ZnTe(110) surface, t_film = 10.9 Å by PBE -> ionisation energy 5.19 eV; vs measured: ionisation energy 5.76 eV ((110) face)
BiSnSbTe4 (R3m), nanosheet, 2L by HSE06 (remark: doubtful) -> ionisation energy 4.95 eV
ZnO(10-10) surface, t_film = 14.2 Å by HSE06@PBE -> ionisation energy 7.36 eV; vs measured: ionisation energy 7.82 eV ((10-10) face)
Janus PtSSe (P3m1), sheet, 1 layer by LDA (remark: doubtful) -> ionisation energy 6.53 eV
PbCdS2 (R-3m), (10-10) surface, 5.8 Å film by SCAN -> ionisation energy 5.24 eV
CuPt-ordered In0.5Ga0.5As(11-20) surface, t_film = 6.2 Å by PBEsol -> ionisation energy 4.98 eV
LiGaS2 (P3m1), (11-20) surface, 15.2 Å film by LDA -> ionisation energy 5.84 eV
LiSbO2 (P4mm), nanosheet, 1-layer by LDA (remark: doubtful) -> ionisation energy 4.92 eV
β-Si3N4(0001) surface (P63/m), t_film = 7.3 Å by PBE -> ionisation energy 5.90 eV
Al2GaAs3(010) surface (Imm2), t_film = 12.1 Å by r2SCAN -> ionisation energy 5.45 eV
AlN(001) surface (Fm-3m), t_film = 6.1 Å by LDA -> ionisation energy 5.06 eV; vs measured: AlN (P63mc): ionisation energy 9.5 eV (air-exposed epitaxial film, unchanged after sputter and anneal, synchrotron ARUPS)
ZnCuO2, (110)-oriented film, thickness ≈ 8 Å, indexed as {110} in the underlying tetragonal cell, Ge substituted for the outermost Cu by HSE03 -> ionisation energy 6.08 eV
ordered Sn0.5Ge0.5O2(010) surface (P21/c), t_film = 9.4 Å by PBEsol -> ionisation energy 7.99 eV
BaZnAsF (P4/nmm), (100) surface, 4.2 Å film by LDA -> ionisation energy 4.13 eV
chalcopyrite GaCuSe2(110) surface (I-42d), t_film = 4.0 Å by PBEsol -> ionisation energy 5.61 eV
AlAs(110) surface, t_film = 10.0 Å by HSE06 -> ionisation energy 5.80 eV; vs measured: AlAs (F-43m): ionisation energy 6 eV
MoSeTe (P63mc), nanosheet, 1-layer by r2SCAN (remark: doubtful) -> ionisation energy 4.87 eV
ordered GaTe0.5Se0.5 (P3m1), nanosheet, 4L by PBE+D4 -> ionisation energy 4.71 eV
InBiSb2Te6 (Cm), nanosheet, 1-layer by PBE+D3(BJ) (remark: doubtful) -> ionisation energy 5.10 eV
ordered Hg0.5Zn0.5S(11-20) surface (P3m1), t_film = 3.9 Å by HSE06@PBE -> ionisation energy 6.80 eV
Zn2CdMgS4(11-20) surface (R3m), t_film = 3.9 Å by vdW-DF-cx -> ionisation energy 6.12 eV
ordered GeS0.5Se0.5 (Pmc21), nanosheet, 2L by HSE06@PBE (remark: doubtful) -> ionisation energy 4.88 eV; vs measured: GeS0.5Se0.5 (alloy, Pnma): ionisation energy 5.6 eV (XPS)
SrS, (110)-oriented film, approximately 8 Å thick, with Sn on the outermost Sr sites by PBEsol -> ionisation energy 5.23 eV
Cd2ZnSSe2 (I-4m2), (100) surface, 10.5 Å film by PBE+D3 -> ionisation energy 5.65 eV